According to PET-OMAD-S (machine-learned potential), CdGa₄Sb₄S [R3m, #160] has a second-order elastic constant C44 of 20.71 GPa, a ν_VRH of 0.287, a polycrystalline P-wave velocity of 3.873 km s⁻¹, a shear sound speed (polycrystalline) of 2.115 km s⁻¹ and an elastic Debye temperature θD of 231.9 K.

At the LDA level, Mg₆TeS₅ [Cm, #8] (remark: doubtful) shows a hole conductivity effective mass (directional harmonic mean) of 0.947 mₑ.

At the r2SCAN+SOC level, Ba₂Zn₄Bi₃P [C222, #21] (biaxially strained by +1.5% in the (001) plane) shows an atomic volume of 27.0 Å³/atom.

According to LDA, Mg₄Se₃O₅ [R3, #146] (remark: doubtful: it includes the strain energy of another functional's geometry) has a mixing enthalpy with respect to Pa3̄ MgO₂ and Pa3̄ MgSe₂ of 89.41 meV/atom.

At the LDA level, TaNb3Ru4 [Imm2] (remark: doubtful: it includes the strain energy of another functional's geometry) shows an E_f of -0.20 eV atom⁻¹.

According to optB88-vdW, Pd₃AlGa₂O₆ [C2/m, #12] has an atomic volume of 11.4 Å³/atom.

According to r2SCAN, Hg₆BeS₂Se₅ [R3m, #160] (remark: without LO-TO splitting) has a top zone-centre optical mode of 526 cm⁻¹.

At the PBEsol level, NaLaSSe [R3m, #160] shows an effective mass of electrons of 0.60 mₑ.

At the r2SCAN level, Sr2Sn4Te5S [C2/m] shows a mean Te–neighbor distance (6 nearest neighbors) of 3.239 Å and a mean S–neighbor distance (6 nearest neighbors) of 3.056 Å.

According to r2SCAN+rVV10, Cu₂HgTiSe₂Te₂ [Fmm2, #42] has an atomic volume of 25.6 Å³/atom.

At the MGGAC level, In₂SeS [P2/m, #10] shows an effective mass of electrons of 0.42 mₑ.

According to r2SCAN, In₂AsSb [P4/nmm, #129] has an E_f of -0.05 eV atom⁻¹.

At the r2SCAN level, MgAu₂GeS₂Se₂ [C2, #5] shows an average Mg-site bond length (4 nearest neighbors) of 2.541 Å.

At the MACE-MPA-0 (machine-learned potential) level, CdGe₂ [R3̄m, #166] shows a highest zone-center phonon frequency of the computed cell of 194.6 cm⁻¹.

At the PBEsol level, RuMo₅Al₂ [P4̄m2, #115] shows an atomic volume of 14.7 Å³/atom.

According to r2SCAN, Ca₄MgTe₅ [Immm, #71] (biaxially strained by +1% in the (001) plane) has a lattice parameter a of 4.485 Å, a unit-cell edge length b of 6.392 Å, a lattice parameter c of 22.12 Å, a mass density of 4.308 g cm⁻³, an average distance from each atom to its closest neighbor of 3.124 Å and a shortest Mg–X distance (X in the first shell) of 3.037 Å.

At the PBEsol+SOC level, TiMnRhSi [F4̄3m, #216] shows a hole conductivity effective mass (directional harmonic mean) of 0.324 mₑ.

As measured, unstrained GaAs (F-43m) has a highest zone-centre phonon of 269.1 cm⁻¹ (polycrystal, 295 K, micro-Raman). According to GFN1-xTB (tight binding), zinc-blende GaAs [F4̄3m, #216] (+2.25% shear, axes [110] and [001]) (remark: without LO-TO splitting) has a top zone-centre optical mode of 217 cm⁻¹.

According to r2SCAN, MgRhPtAu [Pmmm, #47] has an E_f of -0.38 eV atom⁻¹.

According to HSE06, YRhC₂ [C2, #5] has an atomic volume of 13.2 Å³/atom.

At the MGGAC level, Sr₄Au₄Bi₃Sb [P4̄3m, #215] (remark: doubtful) shows a mean density of states in a window of roughly ±0.4 eV centred on EF of 0.086 states/eV per atom.

Experimentally, unstrained LaNi3Cu2 (Haucke compound, P6/mmm) has a band gap of 0 eV (a metal, no gap). At the HISS level, LaNi3Cu2 [P6/mmm] (+2.4% biaxial strain in the (0001) plane, other dimensions held) shows a calculated energy gap of 0.00 eV.

At the optB88-vdW level, Mo₄AlSnC₂ [P6̄m2, #187] (in the unit cell of Nb₄AlSnC₂) shows a mean density of states in a window of roughly ±0.2 eV centred on EF of 0.759 states/eV per atom.

According to r2SCAN, RuGe [P6/mmm, #191] has a lowest Γ-point phonon frequency excluding acoustic modes (imaginary reported as negative) of -177.3 cm⁻¹.